PBEsol+DMFT predicts that cubic KSrRhH6 in F-43m, cubic (+1% biaxial strain in the (110) plane) has a max. long-lived d moment (PM state) of 0.011 Bohr magnetons and a largest instantaneous d-electron local moment of 1.052 Bohr magnetons.
vdW-DF-C09 predicts that rhombohedral BaTiO3 has a theoretical minimum direct energy gap of 2.420 eV. Experiment gives BaTiO3 (tetragonal, P4mm) a smallest direct gap of 3.05 eV (single crystal, 298 K, from k^2 extrapolation, optical absorption edge).
SevenNet-0 (machine-learned potential) gives cubic Ga4AsBi3 in P-43m, cubic a polycrystalline longitudinal sound velocity of 2.892 km s⁻¹, a transverse elastic wave velocity in the polycrystal of 1.391 km s⁻¹ and a θ_D^el of 148.6 K.
r2SCAN gives orthorhombic ordered GeS0.6Se0.4 in Immm, orthorhombic a theoretical electronic band gap of 0.00 eV.
r2SCAN+rVV10 gives monoclinic NiC2N2SeS in Cm, monoclinic (remark: doubtful) an electron effective mass of 1.36 m_0.
r2SCAN gives tetragonal TiAg2Zn in I4/mmm, tetragonal a density of states N(E) averaged over approximately E_F ± 0.2 eV of 0.494 states/eV per atom, an average band velocity magnitude at E_F of 4.245 10⁵ m/s, a direction-averaged ω_p of 3.912 eV, a ħω_p,ab of 3.901 eV, an unscreened plasma frequency along c of 3.936 eV and an orientation-averaged ρλ product of 15.06 10⁻¹⁶ Ω m².
optB86b-vdW predicts that BaZrO3 in P63/mmc (remark: doubtful: it includes the strain energy of another functional's geometry) has a formation energy from the elements of -3.52 eV per atom. In experiments on BaZrO3 (Pm-3m), the formation enthalpy is -1779.4 kJ/mol.
PET-MAD-S 1.6 (machine-learned potential) gives Y2AuCu in Amm2 an average volume per atom of 22.8 Å^3/atom.
HISS predicts that tetragonal HfNiSi in P4/nmm, tetragonal has an elastic stiffness c33 of 346.7 GPa, an elastic stiffness c44 of 117.6 GPa, a polycrystalline Poisson's ratio ν (Hill average) of 0.262, a polycrystalline longitudinal sound velocity of 5.576 km s⁻¹, a transverse elastic wave velocity in the polycrystal of 3.168 km s⁻¹ and a θ_D^el of 429.0 K.
PBEsol gives cubic HfCu2Zn in Fm-3m, cubic a theoretical electronic band gap of 0.00 eV.
rVV10 gives trigonal Bi4S4I3Cl in P3m1, trigonal (remark: doubtful) a hole effective mass m_h* harmonically averaged over directions of 0.614 m_0.
r2SCAN+SOC gives rhombohedral Sc2AsTe in R-3m, rhombohedral an average volume per atom of 22.9 Å^3/atom.
r2SCAN gives monoclinic CsNaTeBr4Cl2 in C2, monoclinic a theoretical minimum direct energy gap of 3.041 eV.
HSE12s predicts that wolframite-type ScTaO4 (-0.75% biaxial strain in the (010) plane) has a theoretical minimum direct energy gap of 6.227 eV, a strain energy per atom of 1.468 meV atom⁻¹ and an average in-plane normal stress (+ tensile, − compressive) of -2.732 GPa.
PET-OMat-S (machine-learned potential) predicts that Ni3InAl2 in P4/mmm has a formation energy from the elements of -0.46 eV per atom.
PET-OMAD-S (machine-learned potential) predicts that ZrPtSn in F-43m (+3% uniaxial strain along [001]) has an average volume per atom of 21.4 Å^3/atom.
SOGGA11 predicts that rhombohedral In3Al4Sb7 in R3m, rhombohedral has an average volume per atom of 32.0 Å^3/atom.
r2SCAN predicts that half-Heusler HfCoBi has an average volume per atom of 19.3 Å^3/atom.
PBEsol predicts that NaSbSSe in R3m (remark: without LO-TO splitting) has a top zone-centre optical mode of 235 1/cm.
PBEsol predicts that orthorhombic VMoSi2 in Pmm2, orthorhombic has an electron-phonon resistivity at 300 K of 20.4 μΩ-cm.
PBEsol gives Ca2OTe in I-42d a formation energy from the elements of -2.19 eV per atom.
HSE06 predicts that trigonal Ge3Si2C in P3m1, trigonal (-0.5% biaxial strain in the (10-10) plane) has a density of states N(E) averaged over approximately E_F ± 0.2 eV of 0.040 states/eV per atom, a strain energy per atom of 0.643 meV atom⁻¹ and an average in-plane normal stress (+ tensile, − compressive) of -1.144 GPa.
HISS predicts that α-ZnP2 has a theoretical electronic band gap of 2.48 eV. Experiment gives it a band gap of 2.21 eV (optical spectra).
r2SCAN predicts that orthorhombic CrAg5 in Cmmm, orthorhombic has a ρ_calc of 9.538 g/cm^3, a mean nearest-neighbour (NN) spacing of 2.874 angstrom, a length of lattice vector a of 4.131 angstrom, a cell parameter along the b axis of 12.28 angstrom, a unit cell dimension c of 4.058 angstrom and an average distance from the Ag site to its 12 nearest neighbors of 2.896 angstrom.
mTASK gives rhombohedral Ba3Y4O9 in R-3, rhombohedral an electron effective mass of 1.70 m_0.
PBEsol predicts that Mg4VO5 in I4/m (remark: not the ground state) has a theoretical electronic band gap of 0.36 eV.
SevenNet-l3i5+D3(BJ) (machine-learned potential) gives trigonal MgZn2F6 in P-31m, trigonal an elastic stiffness c44 of 52.63 GPa, a polycrystalline Poisson's ratio ν (Hill average) of 0.315, a polycrystalline longitudinal sound velocity of 5.824 km s⁻¹, a transverse elastic wave velocity in the polycrystal of 3.028 km s⁻¹ and a θ_D^el of 447.7 K.
r2SCAN predicts that cubic Ba2CaH6 in Fm-3m, cubic has a hole effective mass m_h* harmonically averaged over directions of 2.427 m_0.
r2SCAN predicts that orthorhombic Ga2Al2PAs3 in Pmm2, orthorhombic has a length of lattice vector a of 3.976 angstrom, a cell parameter along the b axis of 7.953 angstrom, a unit cell dimension c of 5.615 angstrom, a ρ_calc of 4.201 g/cm^3 and a mean nearest-neighbour (NN) spacing of 2.414 angstrom.
HSE06 gives LaAuSe2 in C2/m (-2% biaxial strain in the (001) plane) a theoretical electronic band gap of 1.73 eV.
r2SCAN+SOC predicts that tetragonal AgAu5Sn2 in I4/mmm, tetragonal has an average volume per atom of 18.8 Å^3/atom.
r2SCAN gives trigonal In4Al2AsSb5 in P3m1, trigonal (-2% biaxial strain in the (0001) plane) a strain energy per atom of 8.711 meV atom⁻¹ and an average in-plane normal stress (+ tensile, − compressive) of -2.244 GPa.